MnFe4Al3 [P4/mmm]
functional: HSE
remark: doubtful: it relaxed to a cell whose proportions differ from the given one's by over 8%
N(E) within ~0.2 eV of E_F: 0.277 states/eV per atom
spin polarization near E_F: -33.33 %
largest atomic spin magnetic moment: 3.981 Bohr magnetons

La2Co2Sn [R-3m]
functional: GGA-PBEsol
N(E) within ~0.2 eV of E_F: 1.066 states/eV per atom

SiTe2 [I4/mcm], at 4.5 GPa
functional: GGA-PBEsol
N(E) within ~0.2 eV of E_F: 0.548 states/eV per atom

Lu3RuGa2Zn3 [P-62m]
functional: SOGGA
N(E) within ~0.2 eV of E_F: 0.850 states/eV per atom

Ag2InBi3 [Amm2]
functional: DFT-LDA
N(E) within ~0.2 eV of E_F: 0.440 states/eV per atom

PtCu3 [P4/nmm]
functional: MS2
N(E) within ~0.2 eV of E_F: 0.512 states/eV per atom

Rh3CuAl4 [Pmmm]
functional: PBEsol+SOC
N(E) within ~0.2 eV of E_F: 0.393 states/eV per atom

B11 TiAg [P4/nmm]
functional: HLE17
N(E) within ~0.2 eV of E_F: 0.785 states/eV per atom

ScZr2Au3Al3 [Amm2]
functional: vdW-DF-cx
N(E) within ~0.2 eV of E_F: 0.424 states/eV per atom

In3Se [Imm2]
functional: vdW-DF3-opt2
N(E) within ~0.2 eV of E_F: 0.329 states/eV per atom
average v_F: 8.715 10⁵ m/s

CrSi [P21/c]
functional: M06-SX
N(E) within ~0.2 eV of E_F: 0.162 states/eV per atom

TiRu3CN3 [P3m1]
functional: r²SCAN
N(E) within ~0.2 eV of E_F: 0.753 states/eV per atom

Pd7In [I4/mmm], at 7.5 GPa
functional: r²SCAN
N(E) within ~0.2 eV of E_F: 1.131 states/eV per atom

Ta3CP [Cmcm], on the lattice of V3CP
functional: GGA-PBEsol
N(E) within ~0.2 eV of E_F: 0.388 states/eV per atom

TaSe2 [P4_2/mnm]
functional: HSE
N(E) within ~0.2 eV of E_F: 0.420 states/eV per atom

Fe4PdAl2 [R-3m], at 2 GPa
functional: MS-B86bl
N(E) within ~0.2 eV of E_F: 0.432 states/eV per atom
spin polarization near E_F: 0.64 %
largest atomic spin magnetic moment: 2.345 Bohr magnetons

CsTcF6 [R-3m]
functional: DFT-LDA
N(E) within ~0.2 eV of E_F: 1.692 states/eV per atom

FePd3Ag [Cmcm]
functional: MGGAC
N(E) within ~0.2 eV of E_F: 0.482 states/eV per atom
spin polarization near E_F: -53.20 %
largest atomic spin magnetic moment: 3.507 Bohr magnetons

CuPbOS [P4/nmm]
functional: r²SCAN
remark: doubtful: the average over energy may be far from the value at the Fermi level itself, and can even change the other way
N(E) within ~0.2 eV of E_F: 0.484 states/eV per atom

2H-NbSe2
functional: rev-vdW-DF2
remark: doubtful: a label or description may not fit the structure that was computed
N(E) within ~0.2 eV of E_F: 0.970 states/eV per atom
ΔE vs. 1T structure: -18.39 meV/atom

Co4PtFe [Pmm2]
functional: OFR2
N(E) within ~0.2 eV of E_F: 0.882 states/eV per atom
spin polarization near E_F: -64.64 %
largest atomic spin magnetic moment: 2.754 Bohr magnetons

Ti2InAl [P4/mmm]
functional: vdW-DF3-opt2
N(E) within ~0.2 eV of E_F: 0.833 states/eV per atom
average v_F: 3.093 10⁵ m/s

ScCr2Ge2 [I4/mmm]
functional: GGA-PBEsol
N(E) within ~0.2 eV of E_F: 0.513 states/eV per atom
largest atomic spin magnetic moment: 1.782 Bohr magnetons

fct FePt
functional: GGA-PBEsol
N(E) within ~0.2 eV of E_F: 0.635 states/eV per atom
average v_F: 5.078 10⁵ m/s
spin polarization near E_F: -36.41 %
largest atomic spin magnetic moment: 2.819 Bohr magnetons
measured: ordered moment 2.8 μB (for Fe, by neutron diffraction, on a bulk sample)